* tetragonal TiRh2Al3 [P4/mmm], +1.5% biaxial strain in the (001) plane: DFT-HSE06 electronic DOS in a window of about ±0.2 eV centered on the Fermi energy 0.282 states/eV per atom, strain-induced change in total energy 5.718 meV/atom, ⟨σ_∥⟩ (tension positive) 4.013 GPa
* cubic HfRh3B [Pm-3m]: N12-SX volume per atom 13.7 Å³/atom
* monoclinic K2NaTlI4 [P2/m]: DFT-PBEsol (remark: without LO-TO splitting) ω_max(Γ) 130 cm⁻¹
* cubic BaO [F-43m]: DFT-r2SCAN (remark: without LO-TO splitting) ω_max(Γ) 263 cm⁻¹; vs expt.: BaO (Fm-3m): highest zone-centre phonon = 146 cm⁻¹ (infrared TO mode)
* trigonal MgNi3Ag2 [P-3m1]: DFT-PBEsol electronic DOS in a window of about ±0.2 eV centered on the Fermi energy 0.550 states/eV per atom, arithmetic mean of the Voigt and Reuss shear moduli 40.24 GPa, VRH Young's modulus 110.2 GPa, elastic stiffness constant C11 244.8 GPa, elastic stiffness constant C12 106.4 GPa, elastic stiffness constant C13 71.49 GPa
* trigonal Al3As2Sb [P3m1], +2% biaxial strain in the (0001) plane: DFT-r2SCAN theoretical energy band gap 1.07 eV
* tetragonal MoFe2ScN [P4/mmm], on the lattice of MoFe2GaN: DFT-HSE06 theoretical energy band gap 0.00 eV
* trigonal TlBiCl6 [P312]: rVV10 (remark: without LO-TO splitting) ω_max(Γ) 237 cm⁻¹
* orthorhombic ZrTi2Co6Ge3 [Immm]: DFT-r2SCAN net magnetization 0.50 μB per atom
* TiAl5 [Cm]: GAM volume per atom 15.5 Å³/atom
* monoclinic MgV2S6 [C2/m], +1.5% biaxial strain in the (001) plane: DFT-PBEsol (remark: without LO-TO splitting) ω_max(Γ) 532 cm⁻¹
* tetragonal RbMgTlF4 [I4mm], -1.2% biaxial strain in the (001) plane: DFT-PBEsol lowest Γ-point phonon frequency excluding acoustic modes (imaginary reported as negative) 52.38 cm⁻¹, mean clamped-ion dielectric constant 2.811, polarization-averaged long-wavelength refractive index 1.677, linear birefringence (e-ray index minus o-ray index) -0.066
* hexagonal BaPtTe [P6_3/mmc]: mTASK theoretical energy band gap 0.00 eV
* orthorhombic RhPdAg4 [Pmmm]: DFT-PBEsol volume per atom 15.7 Å³/atom
* rhombohedral VMo6 [R-3m]: PET-OMat-S (machine-learned potential) volume per atom 15.4 Å³/atom
* cubic TiNiCoAl [F-43m]: DFT-PBEsol volume per atom 12.2 Å³/atom
* α-TeO2: HSE12s+SOC theoretical direct gap E_g,dir 4.224 eV; vs expt.: smallest direct gap = 3.79 eV (alpha-TeO2 (paratellurite), powder, diffuse reflectance spectroscopy)
* tetragonal W2IrPt [I4/mmm]: DFT-PBEsol lowest Γ-point phonon frequency excluding acoustic modes (imaginary reported as negative) 104.7 cm⁻¹, phonon-limited basal-plane resistivity at room temperature 11.82 uOhm cm, phonon-limited electrical resistivity ρ_c at room temperature 23.33 uOhm cm, λ 0.641, electron mean free path (EMFP) at room temperature 8.403 nm
* rhombohedral AgInSe2 [R-3m], -0.75% uniaxial strain along [1-100]: DFT-PBEsol lowest Γ-point phonon frequency excluding acoustic modes (imaginary reported as negative) 49.66 cm⁻¹
* tetragonal CoRh2Pt [I-4m2]: SevenNet-0 (machine-learned potential) elastic stiffness constant C44 105.9 GPa, Poisson's ratio (Hill) 0.371, isotropic aggregate V_P 4.981 km s⁻¹, polycrystalline transverse sound velocity 2.257 km s⁻¹, Debye temperature from elastic wave velocities 315.7 K
* monoclinic BaSrBiSbO6 [Cm]: MACE-MPA-0 (machine-learned potential) (remark: doubtful: the cell is unstable against strain in DFT) arithmetic mean of the Voigt and Reuss shear moduli 40.89 GPa, VRH Young's modulus 110.0 GPa, Poisson's ratio (Hill) 0.345, isotropic aggregate V_P 5.019 km s⁻¹, polycrystalline transverse sound velocity 2.444 km s⁻¹, Debye temperature from elastic wave velocities 325.7 K
* monoclinic Sn5Ge4Pb3 [Cm]: r2SCAN+SOC electronic DOS in a window of about ±0.4 eV centered on the Fermi energy 0.177 states/eV per atom
* monoclinic Ta2CuPdAl2 [C2/m]: SevenNet-0 (machine-learned potential) E_form -0.39 eV atom⁻¹
* Sc2Nb2SnGe [Imma]: PET-OMAD-S (machine-learned potential) highest phonon frequency at q = 0 for the cell used in the calculation 260.5 cm⁻¹